Computed values

We ran GGA-PBEsol on Bi4AuPd2 (space group R-3m, no. 166) and found that its formation energy is -0.2 eV per atom. We ran r2SCAN+D3(BJ)-ATM on a sheet of TaTe5 (space group Cmcm, no. 63) (layer count 1) and found that its work function is 4.1 eV. When a neutral vanadium-on-Ti antisite in VTiTa3C5 (space group R3m, no. 160) (40-atom host supercell, chemical potentials taken from the elemental phases) is calculated with HSE (remark: doubtful: it includes the strain energy of another functional's geometry), the formation energy is 1.4 eV. We ran HSE on the (100) facet of SnIn4 (space group P4/nbm, no. 125) (thickness t = 12.9 Å) (remark: doubtful) and found that its density of states within about 0.2 eV of the Fermi level is 0.435 states/eV per atom. When neutral O at an interstitial site in Mo3NbTa4 (space group Pmmm, no. 47) (32-atom host supercell, chemical potentials taken from the elemental phases) is calculated with GGA-PBEsol, the formation energy is -2.5 eV. When the (010) facet of K2N2Cl (space group C2/m, no. 12) (thickness t = 12.6 Å) is calculated with r²SCAN, the calculated band gap is 0.0 eV. When IrRu7Si8 (space group Fmmm, no. 69) is calculated with TASK (remark: doubtful), the density of states within about 0.4 eV of the Fermi level is 0.409 states/eV per atom. We ran rVV10 on a neutral Mo-on-Te antisite (site 3 of 3) in ordered MoS0.5Te1.5 (space group P-6m2, no. 187) (cell size N_atoms = 36) (remark: doubtful) and found that its net spin moment of the cell is 0.375 μB and its largest spin moment on one atom is 0.165 μB. We ran r²SCAN on Co incorporated on the Rh sublattice in RhCr2 (space group Fd-3m, no. 227) (1 out of 8) and found that its lattice constant a is 6.608 Å, its mean distance from the doped site to its 16 nearest neighbours is 2.750 Å and its change in volume per atom is -0.843 %. When a (110) film of BiTl5Te4 (around 9 Å in thickness, indices relative to the ordered structure's axes, outermost Tl exchanged for Ag) is calculated with HSE, the calculated smallest direct gap is 1.482 eV. We ran HSE03 on Zr9Mo3PdRh5 (space group P-31m) (close pair) (remark: doubtful: it includes the strain energy of another functional's geometry) and found that its interaction energy of the pair (negative for attraction) is -0.009 eV. As measured, MgGeN2 (Pna21) has a band gap of 4.28 eV (film, optical transmittance). We ran DSH on Pt incorporated on the Mg sublattice in wurtzite-derived MgGeN2 (1 out of 8) and found that its calculated widest gap near the Fermi level is 2.696 eV and its calculated gap between filled and empty levels is 2.696 eV. We ran r²SCAN on Pt2Pd2Zr3As4 (space group Fmm2, no. 42) and found that its hole mass (harmonic mean over directions) is 0.347 m_e and its energy of mixing from Zr3Pt4As4 and Zr3Pd4As4 in the I-42m structure is 0.340 meV/atom. We ran r²SCAN on CuAgLi4 (space group Amm2, no. 38) and found that its density of states within about 0.4 eV of the Fermi level is 0.325 states/eV per atom. When a sheet of Ag2WSe4 (space group I-42m) (2 layers) is calculated with rVV10, the electron affinity is 4.3 eV. We ran LDA on the (100) facet of ordered Rb0.5Li0.5Cl (space group Cmcm, no. 63) (thickness t = 6.1 Å) and found that its electron affinity is 2.1 eV.